{"formula": "ZrTa2C3(010) slab", "sg": "No. 59", "case": "6.8 Å film", "xc": "rev-vdW-DF2", "E_vac − EF [eV]": 3.77}
{"formula": "ordered W0.25Mo0.75(010) slab", "sg": "No. 65", "case": "6.7 Å film", "xc": "SevenNet-0 (machine-learned potential)", "surface formation energy [J m-2]": 3.13}
{"formula": "MgMn2Ir(100) slab", "sg": "No. 40", "case": "4.5 Å film", "xc": "PBE", "remark": "not the ground state", "E_vac − EF [eV]": 4.05}
{"formula": "3R-MoTe2", "sg": "R3m", "case": "sheet, 3 layers", "measured": "MoTe2 (P63/mmc): electron affinity = 4.14 eV (film, 5.6 nm, UPS valence edge combined with the Tauc gap)", "xc": "LDA", "remark": "doubtful", "electron affinity (EA) [eV]": 4.15}
{"formula": "ordered Ga0.8Al0.2P(100) slab", "sg": "No. 82", "case": "17.4 Å film", "xc": "PBEsol", "remark": "doubtful: it includes the strain energy of another functional's geometry", "surface formation energy [J m-2]": 1.26}
{"formula": "Sb2Se2Te", "case": "arsenic dopant on a tellurium site (As_{Te}) in a sheet, 1 in 7", "xc": "PBE", "substitution energy E_sub [eV]": 0.98}
{"formula": "Co2Al5", "sg": "P63/mmc", "xc": "PBEsol", "density of electronic states g(E) within roughly 0.4 eV on either side of the Fermi level [states/eV per atom]": 0.275}
{"formula": "NbSe2", "case": "neutral vacancy on the niobium sublattice (V_{Nb}) in a sheet, 36-atom cell", "xc": "PBEsol", "height difference Δz between the highest and lowest atoms [angstrom]": 3.453, "mean radial displacement of the defect's first coordination shell (positive outward) [angstrom]": 0.030, "maximum change in position of a host atom [angstrom]": 0.106}
{"formula": "B4 MgO", "measured": "MgO (Fm-3m): volume = 9.35 Å³/atom (300 K, diffraction)", "xc": "MACE-MPA-0 (machine-learned potential)", "cell volume per atom [Å³/atom]": 12.1}
{"formula": "Ru3Al", "sg": "No. 71", "xc": "SevenNet-l3i5 (machine-learned potential)", "remark": "doubtful: it relaxed to a cell whose proportions differ from the given one's by over 8%", "ΔHf [eV atom⁻¹]": -0.17}
{"formula": "VNiSi(110) slab", "sg": "No. 216", "case": "7.8 Å film", "xc": "PBE", "electron affinity (EA) [eV]": 4.76}
{"formula": "Ga2Al2GeO8", "sg": "C2/m", "case": "neutral O vacancy (next to 1 Al and 2 Ga), 39-atom cell", "xc": "WC", "computed widest band gap in the vicinity of the Fermi level [eV]": 3.287, "computed occupied-unoccupied gap [eV]": 3.287}
{"formula": "YInSc8Ga2N12", "sg": "No. 12", "xc": "HSEsol", "computed bandgap [eV]": 1.43}
{"formula": "HfSnS2Se2", "sg": "No. 10", "case": "freestanding sheet, 1 layer", "xc": "PBE+D3(BJ)", "remark": "doubtful", "density of electronic states g(E) within roughly 0.2 eV on either side of the Fermi level [states/eV per atom]": 0.131}
{"formula": "Ta3CN2(010) slab", "sg": "No. 38", "case": "13.7 Å film", "xc": "LDA", "remark": "doubtful: it includes the strain energy of another functional's geometry", "surface formation energy [J m-2]": 3.80}
{"formula": "PtAgCu2", "sg": "No. 25", "case": "manganese dopant on a copper site (Mn_{Cu}) (next to 2 Ag, 6 Cu and 4 Pt), 6.25% Mn", "xc": "WC", "density of electronic states g(E) within roughly 0.4 eV on either side of the Fermi level [states/eV per atom]": 0.388, "spin polarization around the Fermi energy [%]": 1.37, "total magnetization of the cell [Bohr magnetons]": 4.343, "maximum local spin moment [Bohr magnetons]": 3.769}
{"formula": "Na2Ge2Se5", "sg": "No. 63", "measured": "a = 13.507, b = 13.363, c = 11.034 Å (diffraction, on the paper's own axes)", "xc": "PBEsol", "lattice constant a [angstrom]": 13.32, "unit-cell edge length b [angstrom]": 13.38, "lattice constant c [angstrom]": 10.98}
{"formula": "Co3RuSi8", "sg": "No. 221", "xc": "LDA", "D_calc [g cm⁻³]": 5.429, "mean nearest-neighbour (NN) spacing [angstrom]": 2.304, "lattice constant a [angstrom]": 5.357, "mean Co–neighbor distance (8 nearest neighbors) [angstrom]": 2.296, "mean Ru–neighbor distance (8 nearest neighbors) [angstrom]": 2.393}
{"formula": "Fe3NiB2", "sg": "No. 42", "xc": "MACE-MPA-0 (machine-learned potential)", "polycrystalline shear modulus in the Voigt-Reuss-Hill approximation [GPa]": 128.1, "VRH-averaged elastic modulus E [GPa]": 322.7, "ν_VRH": 0.260, "polycrystalline longitudinal elastic wave velocity vl [km/s]": 7.183, "transverse sound velocity vt of the polycrystalline aggregate [km/s]": 4.091, "θD from the mean sound velocity [K]": 651.7}
{"formula": "ordered W0.5Mo0.5(001) slab", "sg": "No. 74", "case": "17.8 Å film", "xc": "LDA", "remark": "doubtful: it includes the strain energy of another functional's geometry", "surface formation energy [J m-2]": 3.41}
{"formula": "Ge2CO2", "sg": "I-4m2", "xc": "HSE06", "computed bandgap [eV]": 2.77}
{"formula": "La2Sn2O7", "sg": "Fd-3m", "case": "neutral O vacancy (next to 4 La), 44-atom cell, from the pure elements", "xc": "PBE", "remark": "doubtful: it includes the strain energy of another functional's geometry", "formation enthalpy [eV]": 7.09}
{"formula": "PdSe2", "sg": "Pbca", "case": "neutral Se vacancy, 24-atom cell, Se-rich", "xc": "MACE-MPA-0 (machine-learned potential)", "remark": "doubtful: it includes the strain energy of another functional's geometry", "formation enthalpy [eV]": 0.73}
{"formula": "Cd3SeTe2(010) slab", "sg": "No. 44", "case": "20.2 Å film", "xc": "LAK", "remark": "doubtful: it includes the strain energy of another functional's geometry", "surface formation energy [J m-2]": 0.28}